Q: What does PET-OMAD-S+D3(BJ) (machine-learned potential) give for KSnAs (space group P63mc) (remark: without LO-TO splitting)?
A: The top zone-centre optical mode is 221 1/cm.

Task: estimate the PBEsol result for wurtzite AlN (space group P6_3mc) (uniaxial strain ∥ [11-20]: +1%) (remark: without LO-TO splitting).
Answer: top zone-centre optical mode 713 1/cm
When AlN (F-43m) is measured, the highest zone-centre phonon is 646 cm⁻¹ (film, infrared spectroscopic ellipsometry).

Task: estimate the PBEsol result for BPSe4 (space group I-4) (remark: without LO-TO splitting).
Answer: top zone-centre optical mode 604 1/cm

Q: What does PBEsol give for NbWMo2 (space group Fm-3m) (remark: without LO-TO splitting)?
A: The top zone-centre optical mode is 250 1/cm.

Q: What does optB88-vdW give for AlBP2 (space group R3m) (remark: without LO-TO splitting)?
A: The top zone-centre optical mode is 693 1/cm.

Task: estimate the r²SCAN result for NbTa2C3 (space group P-3m1) (remark: without LO-TO splitting).
Answer: top zone-centre optical mode 664 1/cm

Q: What does PBEsol give for rocksalt ZrC (space group Fm-3m) (remark: without LO-TO splitting)?
A: The top zone-centre optical mode is 440 1/cm.
Experiment gives it a zone-centre TO phonon of 13 THz (zone-centre optical mode, TO and LO not distinguished).

Q: What does PBEsol give for GeSi3 (space group P3m1) (remark: without LO-TO splitting)?
A: The top zone-centre optical mode is 490 1/cm.
When Si0.75Ge0.25 (diamond-type random alloy, Fd-3m) is measured, the highest zone-centre phonon is 502 cm⁻¹ (film, 300 K, Raman scattering).